DFT results

According to B3LYP, CsGdZnTe3 in Cmcm, #63 has a cell parameter a of 4.569 Å, a cell parameter along the b axis of 17.554 Å and a c-axis length of 12.080 Å. In the lab, it shows a = 4.416, b = 16.715, c = 11.699 Å (153 K, X-ray diffraction, on the paper's own axes).
According to r2SCAN0, alpha-quartz-type GaAsO4 has a cell parameter a of 5.007 Å and a c-axis length of 11.376 Å. When it is measured, a = 4.997, c = 11.386 Å (experimental value quoted from Cambon et al.).
At the MS2 level, barite (BaSO4) shows a bulk modulus B0 of 56 GPa. As measured, it has a bulk modulus of 53 GPa (barite, isotropic polycrystal average).
At the r2SCAN level, Li2WO4-I shows a cohesive energy E_coh of 5.62 eV/atom.
According to r2SCAN, corrected for spin-orbit coupling, C15 YbAl2 has an enthalpy of formation of -0.51 eV/atom.
At the MS2 level, In4(P2S6)3 in P21/c shows a cell volume per atom of 24.1 Å³/atom. Measurements on In4(P2S6)3 (P21/c) find a volume of 22.39 Å³/atom (diffraction).
According to mTASK, monoclinic La2Ti2O7 (on the r2SCAN structure) has a theoretical VBM–CBM gap of 3.96 eV. When it is measured, the band gap is 3.8 eV (monoclinic perovskite).
At the MS2 level, zinc blende HgSe in F-43m, #216 shows a cell parameter a of 6.151 Å. Experimentally, it has a = 6.08 Å (zincblende).